First-principles data

RuSiTi (Pnma)
functional: DFT (r2SCAN)
calculated E_gap: 0.0 eV

wurtzite GaSb (P63mc)
functional: PBEsol+D3
remark: doubtful: so small a gap may close between the k-points
calculated E_gap: 0.1 eV
experimental value: GaSb (P63mc): band gap = 0.84 eV (nanostructure, monochromated valence EELS onset)

C54-Si₂Ti(001), film thickness 4.2 Å
functional: DFT-PBE
calculated E_gap: 0.0 eV
experimental value: bulk Si2Ti (Fddd): band gap = 0 eV (a metal, no gap)

t-Te
functional: hybrid DFT (HSE06)
calculated E_gap: 0.6 eV
experimental value: band gap = 0.33 eV

α-cristobalite SiO2 (P41212), (100) surface, 5.0 Å film
functional: DFT (r2SCAN)
calculated E_gap: 6.4 eV
experimental value: bulk SiO2 (quartz, P3121): band gap = 9.0 eV (approximate)

AlGaO₃ (R3c)
functional: RPBE
calculated E_gap: 4.0 eV
experimental value: AlGaO3 (alloy, R-3c): band gap = 6.45 eV (film, XPS energy-loss onset)

N₃TaW₂(10-10) (P-62c), film thickness 8.7 Å
functional: DFT-PBEsol
calculated E_gap: 0.0 eV

Ag₃Sb (Pmmn)
functional: DFT-PBE
calculated E_gap: 0.0 eV
experimental value: Ag3Sb (phase not stated): band gap = 0 eV (metallic, no gap)